Simulation summary

KNbO3 (Pm-3m) by RPBE (remark: doubtful: it includes the strain energy of another functional's geometry) -> formation energy from the elements -2.34 eV atom⁻¹; vs measured: KNbO3 (orthorhombic perovskite, Amm2): formation enthalpy = -1336 kJ/mol, or -2.769 eV/atom (powder, 298 K, oxide melt solution calorimetry with thermochemical cycle)
Cu₃Ru (P4/mmm, no. 123), +3% shear strain between [110] and [001] by PET-OMAD-S (machine-learned potential) -> strain energy per atom 3.166 meV/atom, shear component of the stress tensor 2.824 GPa
Ti₂NbZrSi₄ (Pmm2, no. 25) by r2SCAN meta-GGA -> theoretical bandgap 0.00 eV
PtHfSe₄ (P-3m1, no. 164) by PBE+D3(BJ) -> average DOS within approximately ±0.4 eV of the Fermi level 0.153 states/eV per atom
VAlO₂Se₂ (P-6m2, no. 187) by PBE+D3(BJ) (remark: doubtful) -> average DOS within approximately ±0.2 eV of the Fermi level 0.500 states/eV per atom
Sn₃WS₈ (R-3m, no. 166), -0.8% biaxial strain in the (0001) plane by PET-OMAD-S (machine-learned potential) -> strain energy per atom 0.598 meV/atom, average in-plane stress (tensile positive) -0.534 GPa
MoSiC₂ (R3m, no. 160) by PET-OMAD-S (machine-learned potential) -> mean atomic volume 11.4 Å³ per atom
Ge₂Si (Imma, no. 74), +2.25% shear strain between [001] and [100] by r2SCAN meta-GGA -> direction-averaged hole mass m_h (harmonic mean) 0.134 m_e, strain energy per atom 2.488 meV/atom, shear component of the stress tensor 1.643 GPa
stannite silver zinc tin sulfide, -1.5% biaxial strain in the (110) plane by DFT (PBEsol) -> out-of-plane strain normal to (110) 1.591 %
3R-MoS2 (R3m), +1.5% shear strain between [0001] and [11-20] by vdW-DF-cx (remark: doubtful: the differences between the cells may be largely numerical noise or rounding) -> direction-averaged hole mass m_h (harmonic mean) 0.687 m_e; vs measured: unstrained MoS2 (2H, P63/mmc): hole mass = 0.8 m_e (in the basal plane, 20 K, ARPES)
ordered Sn₀.₇₅Si₀.₂₅O₂ (Cmmm, no. 65) by revPBE (remark: doubtful: it includes the strain energy of another functional's geometry) -> formation energy from the elements -1.64 eV atom⁻¹
Zn₂Ca (Imma, no. 74) by DFT (PBEsol) -> calculated density 4.703 g/cc, nearest-neighbor distance averaged over all atoms 2.752 Å, a-axis length 4.508 Å, unit-cell parameter b 7.238 Å, lattice parameter c 7.395 Å, Ca-site bond length averaged over the 16 nearest neighbours 3.302 Å; vs measured: a = 4.591, b = 7.337, c = 7.667 Å (on the paper's own axes)
HfZrN2 (P4/mmm), on the lattice of HfZrC2 by DFT (PBE) -> average DOS within approximately ±0.2 eV of the Fermi level 0.348 states/eV per atom, average v_F 9.097 10⁵ m/s, Drude plasma energy ħω_p averaged over directions 8.396 eV, unscreened plasma energy in the basal plane 8.399 eV, ω_p ∥ c 8.391 eV, direction-averaged resistivity scaling figure of merit (ρ_0λ) 6.969 10⁻¹⁶ Ω m²
NbGaO₂Se₂ (Cmmm, no. 65) by CHGNet 0.3.0 (machine-learned potential) -> lowest zone-centre optic mode frequency (negative when imaginary) -167.9 cm^-1
MgGeO₂ (Pmn2₁, no. 31) by SevenNet-0 (machine-learned potential) (remark: doubtful: it relaxed to a cell whose proportions differ from the given one's by over 8%) -> mean atomic volume 17.7 Å³ per atom
Zn₈AgV₃ (P4/mmm, no. 123) by MACE-MPA-0 (machine-learned potential) -> lowest zone-centre optic mode frequency (negative when imaginary) 83.18 cm^-1
ordered Sn₀.₃Ge₀.₆Si₀.₁ (R3m, no. 160) by DFT-LDA -> formation energy from the elements 0.06 eV atom⁻¹
Ga₂MgGeN₄ (I-4, no. 82) by PET-OMat-S (machine-learned potential) -> lowest zone-centre optic mode frequency (negative when imaginary) 196.9 cm^-1
K4PCl (R-3m) by r2SCAN meta-GGA -> mean atomic volume 38.0 Å³ per atom
LaY2ScO6 (R3), +2% uniaxial strain along [11-20] by HSE06 hybrid DFT -> theoretical direct band gap 5.883 eV
guyanaite (HCrO₂) (Pmn2₁, no. 31) by DFT-LDA (remark: not the ground state) -> mean atomic volume 7.4 Å³ per atom; vs measured: volume = 7.82 Å³/atom (diffraction)
Sr2TiHfO6 (I4/m) by LAK (remark: doubtful: it includes the strain energy of another functional's geometry) -> formation energy from the elements -3.64 eV atom⁻¹
B2 PdAl (Pm-3m, no. 221), -0.8% uniaxial strain along [110] by DFT (PBE) -> mean atomic volume 14.6 Å³ per atom
Fe₆HfSi₆ (P6/mmm, no. 191) by PET-OMat-S (machine-learned potential) (remark: not the ground state) -> polycrystalline shear modulus in the Voigt-Reuss-Hill approximation 87.36 GPa, VRH Young's modulus 225.3 GPa, C11 275.3 GPa, C12 161.6 GPa, C13 87.03 GPa, C33 386.9 GPa